HSE06 hybrid DFT predicts that dolomite-type BaB2TiO6 has a mean atomic volume of 12.1 A^3/atom. When it is measured, the volume is 11.92 Å³/atom (diffraction). PET-OMat-S (machine-learned potential) predicts that Sn3Pb3S4Se2 (P3m1) has a mean atomic volume of 27.0 A^3/atom. r2SCAN+rVV10 gives Mo3SnSe2Te6 (P3m1) a mean atomic volume of 25.8 A^3/atom. DFT-LDA gives Na2K2SeTe (P4mm) a mean atomic volume of 29.4 A^3/atom. r2SCAN+SOC predicts that RhLa2 (Pnnm) has a mean atomic volume of 32.9 A^3/atom. GGA-PBEsol predicts that RbHS (Cmcm) (at 3 GPa, started as Cmcm) has a mean atomic volume of 20.8 A^3/atom. DFT-LDA gives ScTeSe (Cm) a mean atomic volume of 22.9 A^3/atom. PET-OMat-S (machine-learned potential) gives CuHf3 (P4/mmm) a mean atomic volume of 19.5 A^3/atom. PET-OMat-S (machine-learned potential) predicts that KS (P63/mmc) has a mean atomic volume of 31.0 A^3/atom. GGA-PBEsol predicts that ZnCd2O3 (Cc) has a mean atomic volume of 14.5 A^3/atom. HISS gives Al2Ru3W (P4/mmm) (-2% isotropic strain within the (100) plane) a mean atomic volume of 13.3 A^3/atom. r2SCAN meta-GGA gives ZnMgTe2 (P-4m2) (ε_[001] = -1.2%, uniaxial) a mean atomic volume of 31.0 A^3/atom.